Relaxed structures from a DFT study of interstitial W in MoO3 (Pnma)

They can include metastable forms and reference structures, such as a clean host or a free molecule. Learned potentials proposed many of the starting structures, and made any amorphous part.

A periodic cell (Mo32O96W), relaxed in r2SCAN+rVV10 with forces of up to 0.25 eV/Å left:
129
Lattice="0 7.3568 -7.8071 0 -7.3568 -7.8071 -13.7642 0 0" pbc="T T T"
O -5.902 -0.961 -13.742
O -1.246 -0.925 -13.73
Mo -5.271 0.874 -13.656
O -12.605 0.937 -13.591
O -7.753 0.937 -13.594
O -3.618 0.906 -13.64
O -9.998 -0.91 -13.527
Mo -8.335 -0.918 -13.427
Mo -1.463 -0.922 -12.004
Mo -1.467 2.759 -11.987
O -5.647 -2.769 -11.811
O -3.119 -0.916 -11.833
O -3.119 2.759 -11.764
O -0.95 -2.764 -11.694
O -12.873 -0.924 -11.721
O -8.085 -0.944 -11.656
O -5.595 0.84 -11.723
O -0.941 0.917 -11.698
O -12.888 2.758 -11.711
O -10.69 -2.801 -11.561
O -10.687 0.94 -11.595
O -8.242 2.763 -11.612
Mo -12.346 -2.764 -11.413
Mo -12.341 0.918 -11.418
Mo -5.359 -2.644 -10.103
O -3.696 -2.668 -9.982
Mo -8.28 -4.599 -9.942
Mo -5.387 0.953 -9.943
Mo -5.387 4.564 -9.945
O -1.368 -4.592 -9.777
O -5.911 -0.9 -9.763
O -1.257 -0.925 -9.819
O -3.728 0.959 -9.845
O -5.978 2.759 -9.833
O -1.214 2.762 -9.827
O -3.728 4.559 -9.848
O -5.806 -4.599 -9.705
O -12.603 -2.763 -9.689
O -7.669 -2.79 -9.738
O -9.988 -0.959 -9.658
O -12.567 0.906 -9.691
O -7.81 0.903 -9.719
O -12.568 4.611 -9.692
O -7.809 4.614 -9.714
O -9.898 -4.601 -9.577
O -10.083 2.76 -9.616
Mo -8.427 2.759 -9.64
Mo -8.329 -0.921 -9.522
Mo -1.612 -4.596 -8.068
Mo -1.489 -0.913 -8.096
Mo -1.456 2.76 -8.104
Mo -1.49 6.431 -8.098
O -5.452 -6.451 -7.913
O -3.323 -4.595 -7.906
O -5.454 -2.746 -7.914
O -3.145 -0.888 -7.922
O -5.645 0.976 -7.924
O -3.113 2.76 -7.945
O -5.645 4.544 -7.925
O -3.146 6.403 -7.925
O -1.046 -6.414 -7.792
O -12.974 -4.598 -7.827
O -1.044 -2.781 -7.782
O -8.109 -0.969 -7.753
O -12.917 -0.936 -7.805
O -0.937 0.922 -7.801
O -12.854 2.759 -7.811
O -8.156 2.757 -7.773
O -0.937 4.597 -7.795
O -12.917 6.453 -7.805
O -8.109 6.489 -7.751
O -10.734 -6.418 -7.682
O -7.639 -4.6 -7.708
O -10.733 -2.778 -7.685
O -10.693 0.87 -7.688
O -10.694 4.648 -7.686
W -5.789 -4.598 -7.632
Mo -12.385 -6.422 -7.514
Mo -12.384 -2.775 -7.514
Mo -12.346 0.907 -7.512
Mo -12.346 4.609 -7.511
Mo -5.439 0.933 -6.159
Mo -5.439 4.586 -6.16
O -3.78 0.958 -5.991
O -3.78 4.561 -5.992
O -9.99 -4.598 -5.86
O -1.314 -4.602 -5.918
O -5.901 -0.878 -5.936
O -1.244 -0.905 -5.922
O -7.787 0.903 -5.86
Mo -8.381 2.758 -5.928
O -6.005 2.759 -5.885
O -1.244 2.755 -5.928
O -7.788 4.614 -5.863
O -12.602 -2.777 -5.784
O -7.752 -2.775 -5.791
Mo -5.271 -2.714 -5.85
O -3.618 -2.747 -5.833
O -12.566 0.92 -5.784
O -10.038 2.757 -5.819
O -12.566 4.599 -5.782
O -9.997 -0.928 -5.72
Mo -8.349 -4.597 -5.593
O -6.004 -4.598 -5.611
Mo -8.334 -0.921 -5.62
Mo -1.462 -0.914 -4.197
Mo -1.476 2.759 -4.209
O -3.119 -0.92 -4.029
O -5.646 0.929 -4.005
O -3.133 2.758 -4.038
O -0.94 -2.755 -3.898
O -5.596 -2.681 -3.917
O -12.872 -0.916 -3.914
O -0.95 0.927 -3.88
O -12.906 2.758 -3.9
O -8.16 2.757 -3.905
O -10.687 -2.777 -3.788
O -8.085 -0.898 -3.848
O -10.69 0.962 -3.755
Mo -12.341 -2.759 -3.611
Mo -12.346 0.923 -3.606
Mo -5.358 0.804 -2.296
O -3.695 0.829 -2.175
O -5.91 -0.939 -1.957
O -1.256 -0.923 -2.013
O -12.601 0.925 -1.881
O -7.668 0.949 -1.931
O -9.988 -0.884 -1.848
Mo -8.329 -0.919 -1.714

A periodic cell (Mo32O96W, charge +4, net moment 2 μB), relaxed in DD-RSH-CAM with forces of up to 0.16 eV/Å left:
129
Lattice="0 7.3568 -7.8071 0 -7.3568 -7.8071 -13.7642 0 0" pbc="T T T"
O -3.993 0.89 -13.765
O -6.074 -0.897 -13.671
O -1.175 -0.939 -13.747
O -12.5 0.909 -13.663
O -7.764 0.92 -13.657
O -9.998 -0.935 -13.539
Mo -8.381 -0.98 -13.363
Mo -5.771 0.92 -13.42
Mo -1.343 2.766 -12.077
Mo -1.353 -0.923 -12.043
O -2.961 2.764 -11.863
O -5.72 -2.765 -11.803
O -0.831 -2.769 -11.758
O -2.973 -0.923 -11.849
O -0.839 0.927 -11.765
O -12.85 -0.917 -11.702
O -8.151 -0.913 -11.682
O -5.73 0.913 -11.737
O -12.856 2.765 -11.712
O -8.149 2.75 -11.683
O -10.726 -2.761 -11.586
O -10.736 0.925 -11.611
Mo -12.341 -2.743 -11.369
Mo -12.348 0.922 -11.367
Mo -5.545 -2.736 -10.104
Mo -5.548 4.575 -10.102
O -3.934 -2.834 -9.879
O -1.161 -0.921 -9.876
O -3.815 0.92 -9.901
O -3.937 4.671 -9.868
O -6.099 -4.641 -9.82
O -1.153 -4.583 -9.79
O -7.828 -2.755 -9.755
O -6.01 -0.958 -9.772
Mo -5.423 0.918 -9.762
O -6.012 2.795 -9.78
O -1.167 2.779 -9.849
O -7.829 4.592 -9.756
O -12.512 -2.75 -9.676
O -12.499 0.938 -9.68
O -7.763 0.917 -9.749
O -12.527 4.59 -9.669
O -9.969 -4.602 -9.633
O -9.935 -0.875 -9.633
O -9.934 2.719 -9.639
Mo -8.355 -4.547 -9.433
Mo -8.32 -0.894 -9.434
Mo -8.319 2.73 -9.435
Mo -1.383 -0.923 -8.186
Mo -1.384 2.693 -8.168
Mo -1.017 -4.569 -8.141
Mo -1.072 6.377 -8.109
O -3.005 -0.922 -8.011
O -3.005 2.712 -7.992
O -2.998 -4.865 -7.882
O -5.746 -2.814 -7.864
O -5.65 0.921 -7.87
O -0.858 0.912 -7.865
O -5.75 4.642 -7.863
O -2.946 6.684 -7.885
O -0.794 -6.508 -7.816
O -5.566 -6.408 -7.823
W -3.774 -6.431 -7.848
O -12.824 -4.568 -7.803
O -0.798 -2.687 -7.819
O -12.795 -0.875 -7.812
O -12.836 2.757 -7.81
O -0.899 4.606 -7.813
O -12.855 6.399 -7.822
O -10.632 -6.449 -7.668
O -8.158 -4.601 -7.742
O -10.657 -2.703 -7.674
O -8.126 -0.906 -7.744
O -8.127 2.742 -7.745
O -10.624 4.544 -7.666
O -8.158 6.436 -7.742
O -10.674 0.943 -7.642
Mo -12.252 -6.438 -7.522
Mo -12.276 -2.657 -7.483
Mo -12.292 0.933 -7.469
Mo -12.242 4.519 -7.5
Mo -5.53 -2.738 -6.178
Mo -5.534 4.576 -6.177
Mo -5.504 0.917 -6.139
O -1.177 -4.6 -5.973
O -3.91 -2.783 -6.017
O -1.208 -0.885 -5.997
O -1.191 2.757 -5.997
O -3.913 4.629 -6.02
O -6.016 -0.91 -5.893
O -3.896 0.914 -5.923
O -6.014 2.746 -5.885
O -6.061 -4.623 -5.847
O -12.488 -2.717 -5.802
O -7.84 -2.743 -5.847
O -12.521 0.931 -5.782
O -7.78 0.918 -5.845
O -12.485 4.587 -5.825
O -7.84 4.578 -5.845
O -10.001 -4.58 -5.729
O -9.961 -0.884 -5.716
O -9.959 2.724 -5.708
Mo -8.385 -4.538 -5.557
Mo -8.345 -0.899 -5.533
Mo -8.343 2.735 -5.529
Mo -1.312 -0.911 -4.313
Mo -1.319 2.761 -4.305
O -5.716 -2.745 -3.994
O -0.829 -2.749 -3.971
O -2.915 -0.894 -3.996
O -5.729 0.912 -4.009
O -2.927 2.736 -4.017
O -12.879 -0.914 -3.86
O -0.821 0.926 -3.936
O -12.87 2.761 -3.87
O -10.732 -2.755 -3.769
O -8.142 -0.896 -3.839
O -10.734 0.921 -3.774
O -8.137 2.731 -3.835
Mo -12.348 -2.769 -3.564
Mo -12.348 0.928 -3.567
Mo -5.785 0.917 -2.348
O -1.139 -0.96 -1.958
O -6.108 -0.882 -1.998
O -12.521 0.925 -1.854
O -7.757 0.918 -1.921
O -4.033 0.89 -1.944
O -9.969 -0.92 -1.825
Mo -8.354 -0.974 -1.626
